{"formula": "Bi2Se3", "sg": "R-3m", "xc": "HSE06+D3", "calculated band-gap energy [eV]": 0.6, "experiment": "band gap = 0.2 eV (trigonal layered, optical measurement)"}
{"formula": "Ba4Nb4O11", "sg": "P4/mmm", "xc": "HSE06", "calculated band-gap energy [eV]": 0.0}
{"formula": "CaGd7Ni8O16", "sg": "P-1", "xc": "HSE06", "calculated band-gap energy [eV]": 0.0}
{"formula": "Y3RuGe3", "sg": "C2/m", "xc": "r²SCAN", "calculated band-gap energy [eV]": 0.0}
{"formula": "Tl6Si2O7", "sg": "P-3", "xc": "r2SCAN+rVV10", "calculated band-gap energy [eV]": 1.5}
{"formula": "AgBiTe2", "sg": "R-3m", "xc": "HSE06 with spin-orbit coupling", "calculated band-gap energy [eV]": 0.1, "experiment": "AgBiTe2 (rocksalt (B1), Fm-3m): band gap = 0.3 eV"}
{"formula": "Ba3Sr3Sb2N2", "sg": "P63/mmc", "xc": "HSE06", "calculated band-gap energy [eV]": 1.4}
{"formula": "K3Ge(OH)S3·H2O", "sg": "P-1", "xc": "HSE06", "calculated band-gap energy [eV]": 4.4, "experiment": "band gap = 3.7 eV (triclinic)"}
{"formula": "GaPSe2S2", "sg": "P2_1/c", "xc": "r2SCAN+rVV10", "calculated band-gap energy [eV]": 1.9}
{"formula": "Li24TaNb7O32", "sg": "R3m", "xc": "HSE06", "calculated band-gap energy [eV]": 5.7}
{"formula": "Mn2TiSe6", "sg": "P-3m1", "xc": "HSE06", "calculated band-gap energy [eV]": 0.0}
{"formula": "SrBi2O6", "sg": "P-31m", "xc": "an optimally tuned hybrid with spin-orbit coupling", "calculated band-gap energy [eV]": 3.3, "experiment": "optical gap = 2.0 eV (diffuse reflectance)"}